Simulation summary

PBE run on TiVO4 (space group Cmmm, #65), (100) biaxial strain, ε = -0.8% finished: density of states within about 0.2 eV of the Fermi level = 0.448 states/eV per atom, spin polarisation near the Fermi level = 98.34 %, largest spin moment on one atom = 0.822 μB
PBE run on PbSn3S4 (space group R-3m, #166), under 1.5 GPa pressure finished: lattice constant a = 4.125 Å, lattice constant c = 40.43 Å, density = 5.781 g/cm³, mean distance to the nearest neighbour = 2.908 Å, shortest distance from Pb to its first shell of neighbours = 2.966 Å, longest distance from Pb to its first shell of neighbours = 2.966 Å
GFN1-xTB (tight binding) run on SnGeSi14 (space group P-42m, #111) finished: volume = 23 Å³ per atom
MACE-MPA-0 (machine-learned potential) run on LiMg6InO8 (space group P4/mmm, #123), (110) biaxial strain, ε = -0.75% finished: energy relative to the unstrained cell = 1.172 meV/atom, mean in-plane stress, positive in tension = -2.499 GPa
GFN1-xTB (tight binding) run on ZB InAs, applied [001]–[110] shear of +2.25% finished: lowest optical phonon at the zone centre (negative if imaginary) = 227.3 cm⁻¹
PBE run on Co4GeSi3 (space group P21, #4) (remark: doubtful) finished: density of states within about 0.4 eV of the Fermi level = 0.379 states/eV per atom
PBEsol run on LaLuAl2O6 (space group Fm-3m, #225), constrained to the LaBiAl2O6 lattice finished: calculated band gap = 3.1 eV
MACE-MPA-0 (machine-learned potential) run on Ga4Al2Sb2PN3 (space group Pm, #6), +2.4% axial strain in the [001] direction finished: energy relative to the unstrained cell = 2.829 meV/atom, uniaxial stress, positive in tension = 1.974 GPa
PBE+U run on Gd2Au2Cu4As5 (space group I4/mmm, #139) finished: volume = 19 Å³ per atom
PBEsol run on CuZn3Sn2 (space group Pmm2, #25) finished: density of states within about 0.2 eV of the Fermi level = 0.321 states/eV per atom
PBE run on Be9V6Mn6Cu8 (space group Fm-3m, #225) finished: volume = 12 Å³ per atom
r2SCAN run on body-centered cubic Sr finished: volume = 56 Å³ per atom; vs experiment: Sr (Fm-3m): volume 56.32 Å³/atom (diffraction)